First-principles data

Experimentally, TiCu (amorphous) has a Young's modulus of 98.1 GPa. At the EAM (force field) level, hexagonal TiCu (space group P-6m2) (remark: doubtful: it relaxed to a cell whose proportions differ from the given one's by over 8%) shows a G_VRH of 33.44 GPa, an E_Hill of 89.95 GPa, an elastic tensor component C11 of 137.1 GPa, an elastic tensor component C12 of 93.71 GPa, an elastic tensor component C13 of 55.78 GPa and an elastic tensor component C33 of 184.5 GPa. At the DFT-PBE level, tetragonal Ga₃SbAs₂ (space group I-4m2) (remark: doubtful) shows a G_VRH of 34.12 GPa, an E_Hill of 84.56 GPa, an elastic tensor component C11 of 103.1 GPa, an elastic tensor component C12 of 21.68 GPa, an elastic tensor component C13 of 37.15 GPa and an elastic tensor component C33 of 88.00 GPa. According to DFT-PBEsol, rhombohedral GeSnSSe (space group R3m) has a G_VRH of 30.18 GPa, an E_Hill of 75.10 GPa, an elastic tensor component C11 of 103.9 GPa, an elastic tensor component C12 of 25.44 GPa, an elastic tensor component C13 of 33.93 GPa and an elastic tensor component C33 of 58.23 GPa. According to SevenNet-l3i5 (machine-learned potential), orthorhombic In₅AlSb₂As₄ (space group Pmm2) has a G_VRH of 19.21 GPa, an E_Hill of 50.70 GPa, a ν (Hill average) of 0.320, a Vickers hardness (empirical model) of 2.900 GPa, a speed of sound (longitudinal, polycrystalline) of 3.751 km/s and a polycrystalline transverse sound velocity of 1.931 km/s. At the DFT-r2SCAN level, orthorhombic ScGa₂N₃ (space group Imm2) shows a G_VRH of 68.72 GPa, an E_Hill of 182.3 GPa, a ν (Hill average) of 0.326, a speed of sound (longitudinal, polycrystalline) of 7.249 km/s and a polycrystalline transverse sound velocity of 3.681 km/s. According to rigid-ion Morse (force field), tetragonal BaSrGe₂O₆ (space group P4/mmm) has a G_VRH of 100.9 GPa, an E_Hill of 258.0 GPa, an elastic tensor component C11 of 264.9 GPa, an elastic tensor component C12 of 162.4 GPa, an elastic tensor component C13 of 157.9 GPa and an elastic tensor component C33 of 258.5 GPa. At the MACE-MPA-0 (machine-learned potential) level, rhombohedral NiAg (space group R-3m) shows a G_VRH of 48.37 GPa, an E_Hill of 128.2 GPa, an elastic tensor component C11 of 215.3 GPa, an elastic tensor component C12 of 98.37 GPa, an elastic tensor component C13 of 69.53 GPa and an elastic tensor component C33 of 201.6 GPa. At the PET-OMat-S+D3(BJ) (machine-learned potential) level, monoclinic Hf₃Si₃P₈ (space group C2) shows a G_VRH of 36.55 GPa, an E_Hill of 94.70 GPa, a ν (Hill average) of 0.295, a speed of sound (longitudinal, polycrystalline) of 4.853 km/s, a polycrystalline transverse sound velocity of 2.616 km/s and a Θ_D (elastic) of 324.3 K. At the PET-OMAD-S+D3(BJ) (machine-learned potential) level, monoclinic YGa₂Al₂N₅ (space group Cm) shows a G_VRH of 143.9 GPa, an E_Hill of 350.3 GPa, a ν (Hill average) of 0.217, a speed of sound (longitudinal, polycrystalline) of 8.171 km/s, a polycrystalline transverse sound velocity of 4.909 km/s and a Θ_D (elastic) of 755.4 K. In experiments on FeCoNi (alloy, Fm-3m), the Young's modulus is 174 GPa (isotropic average from single-crystal sound velocities). In experiments on FeCoNi (fcc, Fm-3m), the shear modulus is 62.1 GPa. At the EAM (force field) level, tetragonal FeCoNi (space group I4mm) shows a G_VRH of 43.27 GPa, an E_Hill of 118.6 GPa, an elastic tensor component C11 of 157.6 GPa, an elastic tensor component C12 of 145.2 GPa, an elastic tensor component C13 of 152.0 GPa and an elastic tensor component C33 of 171.7 GPa. According to GFN1-xTB (tight binding), orthorhombic In₃P₂As (space group C222₁) has a G_VRH of 21.20 GPa, an E_Hill of 57.12 GPa, an ω_max(Γ) of the simulation cell of 339.7 1/cm and a relative energy E_rel (reference: I-4m2 ordering) of -4.372 meV/atom. At the MACE-MPA-0 (machine-learned potential) level, monoclinic Ge₇C (space group Cm) shows a G_VRH of 32.96 GPa, an E_Hill of 85.61 GPa, a ν (Hill average) of 0.299, a Vickers hardness (empirical model) of 4.977 GPa, a speed of sound (longitudinal, polycrystalline) of 4.639 km/s and a polycrystalline transverse sound velocity of 2.485 km/s. At the DFT-PBE level, tetragonal Co₂NCl (space group P-4m2) shows a G_VRH of 27.79 GPa, an E_Hill of 76.54 GPa, an elastic tensor component C11 of 201.1 GPa, an elastic tensor component C12 of 25.12 GPa, an elastic tensor component C13 of 67.02 GPa and an elastic tensor component C33 of 222.6 GPa. At the MACE-MPA-0 (machine-learned potential) level, orthorhombic CaSrNb₂O₆ (space group Pmm2) shows a G_VRH of 60.22 GPa, an E_Hill of 160.4 GPa, a ν (Hill average) of 0.332, a speed of sound (longitudinal, polycrystalline) of 6.881 km/s, a polycrystalline transverse sound velocity of 3.453 km/s and a Θ_D (elastic) of 484.7 K. At the r2SCAN+D3(BJ) level, hexagonal InGaS₂ (space group P-6m2) shows a G_VRH of 19.59 GPa, an E_Hill of 49.34 GPa, an elastic tensor component C11 of 98.65 GPa, an elastic tensor component C12 of 30.77 GPa and an elastic tensor component C13 of 11.97 GPa. According to SevenNet-l3i5 (machine-learned potential), hexagonal Ni₂Al₅ (space group P6₃/mmc) has a G_VRH of 37.17 GPa, an E_Hill of 100.5 GPa, an elastic tensor component C11 of 146.2 GPa, an elastic tensor component C12 of 80.12 GPa, an elastic tensor component C13 of 98.38 GPa and an elastic tensor component C33 of 198.4 GPa. According to MACE-MPA-0 (machine-learned potential), TaNbMo2P4 (space group Pmm2) has a G_VRH of 128.2 GPa and an E_Hill of 322.0 GPa. According to DFT-PBE, trigonal GaAlSb₂ (space group P3m1) has a G_VRH of 28.05 GPa, an E_Hill of 69.88 GPa, an elastic tensor component C11 of 87.63 GPa, an elastic tensor component C12 of 29.02 GPa and an elastic tensor component C13 of 19.52 GPa. At the rigid-ion Morse (force field) level, orthorhombic BaCaTi₂O₆ (space group Imm2) (remark: doubtful) shows a G_VRH of 95.37 GPa, an E_Hill of 240.7 GPa, an elastic tensor component C11 of 251.5 GPa, an elastic tensor component C12 of 126.8 GPa, an elastic tensor component C44 of 126.8 GPa and a ν (Hill average) of 0.262. According to DFT-PBEsol, β-Li₃Sb has a G_VRH of 27.89 GPa, an E_Hill of 65.72 GPa, an elastic tensor component C11 of 48.99 GPa, an elastic tensor component C12 of 26.58 GPa and an elastic tensor component C44 of 50.45 GPa. According to PET-OMat-S (machine-learned potential), tetragonal Ga₇AlBi₈ (space group P-4m2) has a G_VRH of 18.84 GPa, an E_Hill of 48.10 GPa, an elastic tensor component C11 of 65.32 GPa, an elastic tensor component C12 of 15.33 GPa, an elastic tensor component C13 of 27.26 GPa and an elastic tensor component C33 of 52.52 GPa. According to SevenNet-l3i5 (machine-learned potential), tetragonal Ba₂HfPbO₆ (space group I4/m) has a G_VRH of 29.76 GPa, an E_Hill of 83.12 GPa, an elastic tensor component C11 of 223.1 GPa, an elastic tensor component C12 of 77.98 GPa, an elastic tensor component C13 of 92.57 GPa and an elastic tensor component C33 of 230.8 GPa. As measured, Mo (Im-3m) has a shear modulus of 120 GPa (polycrystal, arc-cast) and a Poisson's ratio of 0.3. As measured, Mo (bcc, Im-3m) has a Young's modulus of 330 GPa. At the EAM (force field) level, fcc Mo (remark: doubtful: the cell is unstable against strain in DFT) shows a G_VRH of 53.42 GPa, an E_Hill of 141.5 GPa, an elastic tensor component C11 of 174.9 GPa, an elastic tensor component C12 of 113.9 GPa, an elastic tensor component C44 of 77.72 GPa and a ν (Hill average) of 0.324. According to Stillinger-Weber (force field), CdZnTe2 (space group R3m) has a G_VRH of 20.38 GPa, an E_Hill of 53.63 GPa, an elastic tensor component C11 of 83.65 GPa, an elastic tensor component C12 of 36.69 GPa, an elastic tensor component C13 of 30.83 GPa and an elastic tensor component C33 of 73.91 GPa. According to MACE-MPA-0 (machine-learned potential), KBiHf2O6 (space group P4/mmm) has a G_VRH of 64.73 GPa, an E_Hill of 172.0 GPa, an elastic tensor component C11 of 289.3 GPa, an elastic tensor component C12 of 88.77 GPa, an elastic tensor component C13 of 103.0 GPa and an elastic tensor component C33 of 341.0 GPa. According to PET-OMat-S (machine-learned potential), cubic MnPd₂Sb (space group Pm-3m) has a G_VRH of 20.19 GPa, an E_Hill of 57.17 GPa, an ω_max(Γ) of the simulation cell of 210.9 1/cm, a relative energy E_rel (reference: Fm-3m ordering) of 53.25 meV/atom and a ν (Hill average) of 0.416. According to MACE-MPA-0 (machine-learned potential), hexagonal BaReO₃ (space group P6₃mc) (remark: doubtful: it relaxed to a cell whose proportions differ from the given one's by over 8%) has a G_VRH of 17.36 GPa, an E_Hill of 47.45 GPa, an elastic tensor component C11 of 104.9 GPa, an elastic tensor component C12 of 47.24 GPa, an elastic tensor component C13 of 15.48 GPa and an elastic tensor component C33 of 170.0 GPa. In experiments on Si (Fd-3m), the shear modulus is 63.7 GPa (300 K), the Young's modulus is 169 GPa (along cantilever length) and the longitudinal speed of sound is 9 km/s (anisotropic). In experiments on Si (diamond, Fd-3m), the Knoop hardness is 1150 kgf/mm² (300 K). In experiments on Si (phase not stated), the Poisson's ratio is 0.22 (single crystal, listed for {111} silicon). At the GFN1-xTB (tight binding) level, BC8 Si shows a G_VRH of 40.99 GPa, an E_Hill of 102.9 GPa, a relative energy (diamond lattice taken as zero) of 164.1 meV/atom, a ν (Hill average) of 0.256, a Vickers hardness (empirical model) of 6.189 GPa and a speed of sound (longitudinal, polycrystalline) of 7.347 km/s. In experiments on ScAlO3 (perovskite, Pnma), the shear modulus is 140 GPa (isotropic aggregate value). According to MACE-MPA-0+D3(BJ) (machine-learned potential), monoclinic ScAlO₃ (space group C2/m) has a G_VRH of 44.42 GPa and an E_Hill of 122.6 GPa. In the lab, NbP (I41md) shows a C11 of 350 GPa (tetragonal non-centrosymmetric, single crystal, 77 K, ultrasound pulse-echo) and a C33 of 280 GPa (tetragonal, 1.8 K, ultrasound pulse-echo with density). According to DFT (LDA), NbP (space group I41md) has a G_VRH of 114.2 GPa, an E_Hill of 290.0 GPa, an elastic tensor component C11 of 358.6 GPa, an elastic tensor component C12 of 180.1 GPa, an elastic tensor component C13 of 134.9 GPa and an elastic tensor component C33 of 292.9 GPa. At the DFT (LDA) level, Li3As (space group P63/mmc) shows a G_VRH of 33.67 GPa, an E_Hill of 78.72 GPa, an elastic tensor component C11 of 99.27 GPa, an elastic tensor component C12 of 21.76 GPa and an elastic tensor component C13 of 3.38 GPa. According to DFT-r2SCAN, InGaAl2N4 (space group P-4m2) has a G_VRH of 99.44 GPa, an E_Hill of 253.6 GPa, an elastic tensor component C11 of 361.8 GPa, an elastic tensor component C12 of 55.21 GPa and an elastic tensor component C13 of 149.4 GPa.